DFT results

At the an estimate of Ce³⁺'s light (r2SCAN+U ΔSCF and a learned potential's force constants, scaled to measurement) level, La3N11Si6 (#100) shows an estimated Ce³⁺ 5d–4f photoluminescence (PL) energy of 2.37 eV.
According to an estimate of Ce³⁺'s light (r2SCAN+U ΔSCF and a learned potential's force constants, scaled to measurement), CaLa5N21OSi12 (#1) has an estimated Ce³⁺ 5d–4f photoluminescence (PL) energy of 2.35 eV.
According to an estimate of Ce³⁺'s light (r2SCAN+U ΔSCF and a learned potential's force constants, scaled to measurement), B6HfMgO18Sr6 (#148) has an estimated Ce³⁺ 5d–4f photoluminescence (PL) energy of 3.45 eV.
At the an estimate of Ce³⁺'s light (r2SCAN+U ΔSCF and a learned potential's force constants, scaled to measurement) level, SrLa2Y2Al2SiO12 (I41/acd) shows an estimated Ce³⁺ 5d–4f photoluminescence (PL) energy of 2.19 eV.
According to an estimate of Ce³⁺'s light (PBEsol ΔSCF and a learned potential's force constants, scaled to measurement), ordered CsBa0.5Ca0.5H3 (#225) has an estimated Ce³⁺ 5d–4f photoluminescence (PL) energy of 1.57 eV.
According to an estimate of Ce³⁺'s light (PBEsol ΔSCF and a learned potential's force constants, scaled to measurement), Al2Ca3Hf2O12Si (#142) has an estimated Ce³⁺ 5d–4f photoluminescence (PL) energy of 2.72 eV.
According to an estimate of Ce³⁺'s light (r2SCAN+U ΔSCF and a learned potential's force constants, scaled to measurement), Ba2O8Si3 (#4) has an estimated Ce³⁺ 5d–4f photoluminescence (PL) energy of 3.71 eV.
At the an estimate of Ce³⁺'s light (r2SCAN+U ΔSCF and a learned potential's force constants, scaled to measurement) level, AlLaO5Sr2 (#46) (site: Sr2) shows an estimated Ce³⁺ 5d–4f photoluminescence (PL) energy of 2.27 eV.
At the an estimate of Ce³⁺'s light (PBEsol ΔSCF and a learned potential's force constants, scaled to measurement) level, CaHfLuNO3 (#62) shows an estimated Ce³⁺ 5d–4f photoluminescence (PL) energy of 2.29 eV.
At the an estimate of Ce³⁺'s light (r2SCAN+U ΔSCF and a learned potential's force constants, scaled to measurement) level, Ca3Li4N6Si2 (#12) shows an estimated Ce³⁺ 5d–4f photoluminescence (PL) energy of 1.48 eV.
At the an estimate of Ce³⁺'s light (r2SCAN+U ΔSCF and a learned potential's force constants, scaled to measurement) level, CaH4Rb2 (#139) shows an estimated Ce³⁺ 5d–4f photoluminescence (PL) energy of 1.89 eV.
According to an estimate of Ce³⁺'s light (PBEsol ΔSCF and a learned potential's force constants, scaled to measurement), KGd3O2NBr3 (Fmmm) has an estimated Ce³⁺ 5d–4f photoluminescence (PL) energy of 2.11 eV.
According to an estimate of Ce³⁺'s light (r2SCAN+U ΔSCF and a learned potential's force constants, scaled to measurement), BaLi2S4Si (#121) has an estimated Ce³⁺ 5d–4f photoluminescence (PL) energy of 3.14 eV.
At the an estimate of Ce³⁺'s light (r2SCAN+U ΔSCF and a learned potential's force constants, scaled to measurement) level, Ba2CaH6 (#64) shows an estimated Ce³⁺ 5d–4f photoluminescence (PL) energy of 1.51 eV.
According to an estimate of Ce³⁺'s light (r2SCAN+U ΔSCF and a learned potential's force constants, scaled to measurement), BBa3O3Sb (#194) has an estimated Ce³⁺ 5d–4f photoluminescence (PL) energy of 2.46 eV.
At the an estimate of Ce³⁺'s light (r2SCAN+U ΔSCF and a learned potential's force constants, scaled to measurement) level, ordered Na0.5Li0.5GdMgSiO4F2 (#142) shows an estimated Ce³⁺ 5d–4f photoluminescence (PL) energy of 2.56 eV.